Crystal, Space group, Case, Method, Remark, Result, measured
ordered InP₀.₈Sb₀.₂, No. 119, -1% equibiaxial strain in (001), GFN1-xTB (tight binding), -, cell volume per atom 27.7 Å³ per atom, -
Rh2MgIn, P4/mmm, -, DFT (PBEsol), -, single-crystal elastic constant C13 108.4 GPa; single-crystal elastic constant C33 230.1 GPa; single-crystal elastic constant C44 94.47 GPa; ν (Hill average) 0.275; longitudinal sound speed in the polycrystalline material 5.237 km s⁻¹; v_t (polycrystal) 2.919 km s⁻¹, -
GaB₃Sb₃As, No. 25, -, r2SCAN meta-GGA, without LO-TO splitting, highest optical phonon frequency at Γ 609 cm⁻¹, -
V₃Ge₂Sn, No. 156, -, HSE06 hybrid DFT, doubtful, highest spin magnetic moment among all atomic sites 2.855 Bohr magnetons, -
ordered CdGeP₀.₅Sb₀.₅As, No. 5, -, r2SCAN meta-GGA, -, cell volume per atom 26.0 Å³ per atom, -
chalcopyrite copper gallium disulfide, -, -, DFT-LDA, -, cell volume per atom 17.9 Å³ per atom, volume = 18.72 Å³/atom (diffraction)
YAg2Al3, P6/mmm, -, r2SCAN meta-GGA, -, lowest zone-center optical phonon frequency (negative if imaginary) 83.23 cm⁻¹, -
T-yttrium orthoniobate, -, -, WC, doubtful: it includes the strain energy of another functional's geometry, formation energy from the elements -3.31 eV per atom, -
4H-tin(IV) sulfide, -, +2% equibiaxial strain in (0001), HSE06+D3(BJ), -, calculated band gap 1.97 eV, "unstrained SnS2 (4-layer polytype, P63mc): band gap = 2.22 eV (optical absorption)"
V₂GaC, No. 194, uniaxial strain ε = +3.6% along [112̄0], DFT (PBEsol), without LO-TO splitting, highest optical phonon frequency at Γ 729 cm⁻¹, -
Pb4S2SeTe, P4mm, "+4.5% uniaxial strain along [100], other dimensions held", HISS+SOC, doubtful: the gap is so narrow that the bands may be crossed or inverted, calculated E_g^dir 0.561 eV, -
HfTaNbC₃, No. 99, -, DFT (PBEsol), -, DOS within ~0.4 eV of E_F 0.299 states/eV per atom; Voigt–Reuss–Hill shear modulus 212.9 GPa; VRH-averaged elastic modulus E 517.3 GPa; single-crystal elastic constant C11 572.1 GPa; single-crystal elastic constant C12 218.7 GPa; single-crystal elastic constant C13 116.3 GPa, -
AuIn5S4Se4, P-42m, -, EV93, -, electron band mass 0.18 m₀, -
GaPbIO₆, No. 149, -0.5% equibiaxial strain in (0001), SCAN, -, energy relative to the unstrained structure 0.737 meV/atom; direction-averaged in-plane stress σ_ip (positive for tension) -1.324 GPa, -
Ga₂AlBP₄, No. 38, uniaxial strain ε = -3% along [010], r²SCAN+D4, -, energy relative to the unstrained structure 9.540 meV/atom; uniaxial stress (tension positive) -5.756 GPa, -
Cu2Al7, P-31m, -, PET-OMat-S (machine-learned potential), -, bulk elastic modulus 96 GPa, -
Y₂VAsO₈, No. 119, -, DFT (PBEsol), -, lowest zone-center optical phonon frequency (negative if imaginary) 86.50 cm⁻¹; average high-frequency dielectric constant 3.952; average lattice thermal conductivity at 300 K 8.467 W/mK; κ_lat ⊥ c at 300 K 7.340 W/mK; c-axis lattice thermal conductivity at 300 K 10.72 W/mK; Tr(κ_L)/3 at 300 K with zero isotopic mass variance 8.474 W/mK, -
Ta₃Cr₅, No. 123, -, DFT-LDA, -, DOS within ~0.2 eV of E_F 0.624 states/eV per atom, -
LaO2, I41/amd, -, DFT (PBEsol), -, cell volume per atom 20.1 Å³ per atom, -
ordered In₀.₂Al₀.₈P₀.₂Sb₀.₈, No. 160, fixed GaAl₄PSb₄ cell, DFT (PBEsol), -, lowest zone-center optical phonon frequency (negative if imaginary) 26.47 cm⁻¹, -
RbPbSbCl₆, No. 149, 1.5 GPa, r²SCANh, -, calculated E_g^dir 3.785 eV, -
BaNiSe₃, No. 194, -, LAK, doubtful: it includes the strain energy of another functional's geometry, formation energy from the elements -0.94 eV per atom, -
Cu₂CoSiSe₂Te₂, No. 5, -, mBEEF, not the ground state, highest spin magnetic moment among all atomic sites 2.312 Bohr magnetons, -
FeBe3, P4/mmm, +0.8% uniaxial strain along [110], rev-vdW-DF2, not the ground state, cell volume per atom 8.4 Å³ per atom, -